First-principles data

Crystal; Symmetry; System; Method; Result; observed
GaAlN2; #166; under uniaxial strain of -0.8% in the [0001] direction; PBEsol on HSE06 bands+SOC; "isotropically averaged electron mobility μe at 300 K 558.4 cm² V⁻¹ s⁻¹; electron mobility along the stress direction at 300 K 601.9 cm² V⁻¹ s⁻¹; mean electron mobility transverse to the applied stress at 300 K 536.6 cm² V⁻¹ s⁻¹; one-third of the trace of the hole mobility tensor at 300 K 54.10 cm² V⁻¹ s⁻¹; hole mobility along the stress direction at 300 K 89.82 cm² V⁻¹ s⁻¹; average μh normal to the stress axis at 300 K 36.24 cm² V⁻¹ s⁻¹"; "Al0.5Ga0.5N (alloy, P63mc): electron mobility = 74 cm²/(V s) (film, 4.4e+18 carriers per cm³, n-type, Si-In co-doped); Al0.5Ga0.5N (alloy, wurtzite, P63mc): hole mobility = 2.7 cm²/(V s) (film, 2.2e+17 carriers per cm³, p-type, Mg-doped, on AlN/sapphire template)"
HfZr2C3; P-3m1; on the lattice of HfTa2C3; AM05; electronic DOS in a window of about ±0.2 eV centered on the Fermi energy 0.137 states/eV per atom; -
hcp Mg; P63/mmc; +1.5% biaxial strain in the (0001) plane; GGA-PBE; "in-plane ρ0 × λ (⊥ c) 9.725 10⁻¹⁶ Ω m²; ρλ product along [001] 8.976 10⁻¹⁶ Ω m²; mean in-plane stress (negative in compression) 1.141 GPa"; -
MgZnO2; #166; +3% (0001) biaxial strain; rigid-ion Morse (force field); atomic volume 9.7 Å³/atom; -
MgBe2N2; P-3m1; -1% uniaxial strain along [0001]; PET-MAD-S 1.6 (machine-learned potential); atomic volume 7.5 Å³/atom; unstrained MgBe2N2 (P-3m1): volume = 7.70 Å³/atom (diffraction)
AlB2-type yttrium diboride; -; -; GGA-PBEsol; atomic volume 11.8 Å³/atom; volume = 11.98 Å³/atom (diffraction)
SrSi2; P-3m1; -; PET-OMat-S (machine-learned potential); "c44 49.11 GPa; VRH Poisson's ratio 0.210; longitudinal wave speed cL in a polycrystal 5.574 km/s; polycrystalline transverse sound velocity 3.375 km/s; Debye temperature from elastic constants 387.3 K"; SrSi2 (P4332): Debye temperature = 380 K (polycrystal, from elastic constants, quoted from Hashimoto et al.)
fluorite-type PtGa2; -; -2% (110) biaxial strain; PET-OMAD-S (machine-learned potential); atomic volume 17.0 Å³/atom; unstrained PtGa2 (Fm-3m): volume = 17.21 Å³/atom (diffraction)